Computed values

AlSiTe [R-3m]
functional: an optimally tuned hybrid (PBE-based)
tuned share of exact exchange at short range: 20.8 %
spread of the Wannier function that it's tuned on: 2.33 Å²

W<sub>3</sub>NiB<sub>3</sub> [Cmcm], (1 3 0) face
functional: r2SCAN
adsorption energy of whole H2O in r2SCAN: -0.85 eV

Ba<sub>2</sub>NiReO<sub>6</sub> [Fm-3m]
functional: r2SCAN
remark: the magnetic order is undecided
net moment: 0.30 μB/atom
experiment: saturation moment per atom = 0.1 μB

Sc<sub>5</sub>NbN<sub>6</sub> [C2/m], V<sub>N</sub><sup>0</sup>, N-rich
functional: r2SCAN
defect formation energy: 3.80 eV

NaLaSe2 [R-3m]
functional: r2SCAN
volume: 28.5 Å³/atom

InSn<sub>2</sub>Bi [I-42d]
functional: PBEsol
volume: 36.9 Å³/atom

CuBe<sub>3</sub>S<sub>4</sub> [I-42m], (1 0 2) face
functional: RPBE
adsorption energy of H by RPBE: -0.43 eV

double perovskite Ba<sub>2</sub>NiMoO<sub>6</sub>
functional: r2SCAN
density: 6.69 g/cm³
energy above competing phases: -24 meV/atom
cohesive energy: 5.66 eV/atom